First-principles data

Compound & Space group & Method & Mean atomic volume [Å^3/atom] & observed \\
\hline
Ta$_4$GaC$_3$ & R$\bar{3}$m & r2SCAN & 12.8 & - \\
Tc$_2$Pt$_2$B & P3m1 & r2SCANh & 13.0 & - \\
Hf$_4$N$_3$Cl$_2$ & R3m & r2SCAN+rVV10 & 14.5 & - \\
KNb$_3$O$_7$ & Pmmm & r2SCAN & 12.2 & - \\
AgPO$_3$ (silver metaphosphate) & P2$_1$2$_1$2$_1$ & r2SCAN & 13.9 & AgPO3 (P21/c): volume 13.24 Å³/atom (293 K, diffraction) \\
SrNiPbSn & Cmcm & r2SCAN & 25.3 & - \\
PbO (lead(II) oxide) & R$\bar{3}$ & PBE & 26.3 & PbO (P4/nmm): volume 19.83 Å³/atom (295 K, diffraction) \\
TaNb2Sn & P42/mmc & r2SCAN & 18.6 & - \\
Ba3Sr3Hg2Si & P-62m & r2SCAN & 39.7 & - \\
CoNiBeSi & F$\bar{4}$3m & r2SCAN & 9.7 & - \\
In$_3$SnPSe$_3$ & P3m1 & rev-vdW-DF2 & 29.4 & - \\
TiCuSb & P63/mmc & r2SCAN & 16.9 & - \\
Sc2OSI2 & P21/m & vdW-DF-cx & 25.4 & - \\
Ca$_3$Sn$_4$Te$_7$ & R3 & r2SCAN+rVV10 & 32.2 & - \\
La3Al2Si2 & Immm & r2SCAN & 25.8 & - \\
tetragonal WO3 & P4/ncc & r2SCAN & 13.5 & volume 13.74 Å³/atom (diffraction) \\
SrHg2Sn2 & C2/m & r2SCAN & 28.4 & - \\
NaSn$_2$Cl$_5$ & I4/mcm & r2SCAN+rVV10 & 25.5 & - \\
CsScPt4P2 & P4/mmm & r2SCAN+rVV10 & 21.4 & - \\
ZnZrO$_3$ (zinc zirconate) & R3c & r2SCAN & 11.7 & - \\
RbB$_2$F$_7$ & C2 & r2SCAN+rVV10 & 15.1 & - \\
Te (tellurium) & Pm$\bar{3}$m & r2SCAN+rVV10 & 31.9 & Te (P3121): volume 33.94 Å³/atom (diffraction) \\
SnIBr (tin(II) bromide iodide) & P2$_1$/c & rev-vdW-DF2 & 34.8 & - \\
LiRh2P2 & I4/mmm & r2SCAN & 14.6 & - \\
MgBe$_2$P$_2$ & P$\bar{3}$m1 & HSE06 & 14.2 & - \\
SrPt2Si2 & I4/mmm & r2SCAN & 18.6 & - \\
YPd2Be3 & Cmmm & r2SCAN & 13.7 & - \\
Ag2CdI4 & I-4 & r2SCAN+rVV10 & 36.4 & - \\
Sr$_4$Pb$_4$TeBr$_{14}$ & Imm2 & HSE06+D3 & 29.8 & - \\
Sc$_3$Cd$_3$CN & P3m1 & PBEsol & 16.9 & - \\
Bi2O2Te & I4/mmm & rev-vdW-DF2 & 20.4 & - \\
Cs$_2$ZnTe$_2$ & Ibam & r2SCAN+rVV10 & 41.9 & - \\